Computed values

## La8 O32 Ta1 V7 (#1)
DFT-HSE06 results
heat of formation: -3.14 eV per atom

## Bi15 O48 Sc16 W1 (#146)
DFT-r2SCAN results
elastic shear modulus: 45 GPa
E-modulus: 118 GPa

## F6 Mn2 Sr1(2 0 1) slab (#62)
r2SCAN+U results
ionization potential (IP): 5.35 eV

## Al2 Mo1 O6(1 1 0) slab (#136)
r2SCAN+U results
ionization potential (IP): 7.48 eV

## α-zinc molybdenum oxide
DFT-r2SCAN results
εs: 8.5
experiment: static permittivity 8.67 (ceramic, microwave frequency)

## kesterite Ag₂ZnSnTe₄
r2SCAN+rVV10 results
bulk modulus B0: 47 GPa

## In1 Nb16 O80 V15 (#8)
DFT-HSE06 results
computed electronic band gap: 0.00 eV

## Nb1 S6 Ta2 (#63)
DFT-r2SCAN results
net magnetic moment μ: 0.00 μB/atom

## bismuth(III) azide (#2)
r2SCAN+D4 results
elastic shear modulus: 13 GPa
E-modulus: 34 GPa

## C3 Sc4 (#220)
r2SCAN+rVV10 results
bulk modulus B0: 122 GPa
experiment: bulk modulus 157 GPa

## Fe3 Ni13 (#187)
DFT-r2SCAN results
ρ_calc: 8.99 g/cm3
E_hull (compound itself excluded from the hull): 20 meV per atom
cohesive energy: 4.72 eV per atom
N(EF): 0.72 per eV per atom

## Ca2 O3 Sc1 (#71), Asᵢ defect
DFT-r2SCAN results
remark: with the framework broken
single-atom arsenic binding energy in the host: -0.85 eV

## Si4 Y3 Zn4 (#71)
DFT-r2SCAN results
heat of formation: -0.51 eV per atom

## Fe6 Ga1 N2 Ni1 (#225)
DFT-r2SCAN results
net magnetic moment μ: 1.54 μB/atom

## Th2N2Te (I4/mmm)
r2SCAN+rVV10 results
bulk modulus B0: 87 GPa

## Ba1 Mg4 Si3 (#123)
DFT-PBEsol results
elastic shear modulus: 44 GPa
E-modulus: 104 GPa

## Al1 Ga2 Ge5 Ti4 (#119), Clᵢ defect
DFT-r2SCAN results
effective volume of one added chlorine atom: 31.4 Å^3
ΔM_tot of the cell on adding one Cl atom: 0.00 μ_B

## Be2 Cd1 Se3 (#43), V_Se⁰ defect
DFT-HSE06 results
change in net magnetic moment per vacancy: 0.00 μ_B

## As1 In1 Se1 Zn1 (#160)
r2SCAN's harmonic phonons, and in part a learned potential's expansion of a structure that it relaxed and DFT didn't results
ΔEg(ZPR) with r²SCAN phonons: -51 meV
band-gap shift ΔEg at 300 K from the static-lattice value, using r2SCAN phonons: -132 meV
temperature coefficient of the bandgap dE_g/dT around 300 K using r2SCAN phonons: -0.363 meV/K

## Al3 C3 Lu1 (#194)
DFT-HSE06 results
heat of formation: -0.41 eV per atom

## Ge3 Hf3 Ni1(1 0 -1) slab (#12), ISPIN = 1
DFT-PBEsol results
E_vac − EF: 3.89 eV

## In26AlP27 (F-43m)
r2SCAN+rVV10 results
net magnetic moment μ: 0.00 μB/atom

## Co1 Ge1 Mn2 (#44)
DFT-r2SCAN results
bulk modulus B0: 115 GPa

## Bi7 O28 Si8 Ta1 (#1)
DFT-r2SCAN results
net magnetic moment μ: 0.00 μB/atom

## Ba1 In2 Sb4 (#62)
DFT-HSE06 results
valence band complexity factor Nv*K* from HSE06: 0.9
smallest eigenvalue of the HSE06 hole effective mass tensor: 0.28 m₀
HSE06 hole effective mass along the heaviest direction: 0.43 m₀
smallest HSE06-calculated vertical energy distance from the hole band to the next band near the VB edge: 0.17 eV
assured valence-band Fermi surface complexity factor Nv*K* from HSE06: 0.9
assured m*_DOS,h (HSE06): 0.29 m₀

## N2 Ti1 Zr2 (#12), Clᵢ defect
DFT-r2SCAN results
remark: with one N atom pushed out of its site, with the framework broken
single-atom chlorine binding energy in the host: -1.03 eV

## Mg4 O16 Pb1 Ti5 (#8)
r2SCANh results
heat of formation: -2.92 eV per atom

## HfRuP (P-62m)
DFT-r2SCAN results
ρ_calc: 11.55 g/cm3
E_hull (compound itself excluded from the hull): 14 meV per atom
cohesive energy: 6.49 eV per atom
N(EF): 0.70 per eV per atom

## As2 Cd1 Cu1 La1 (#156)
the study of doping limits (r2SCAN, against HSE06's band edges) results
n-type doping limit below the conduction band minimum: -0.017 eV
p-type Fermi-level pinning energy above the valence-band maximum: 0.29 eV

## CuZn18W17N36 (P3m1)
DFT-r2SCAN results
heat of formation: -0.34 eV per atom

## fcc praseodymium
RPBE results
RPBE adsorption energy of H: -0.71 eV
RPBE adsorption energy of O: -2.49 eV
RPBE adsorption energy of H relative to that of O: 1.78 eV

## Cr1 N4 Zn3 (#31)
DFT-r2SCAN results
volume per atom: 11.3 A^3/atom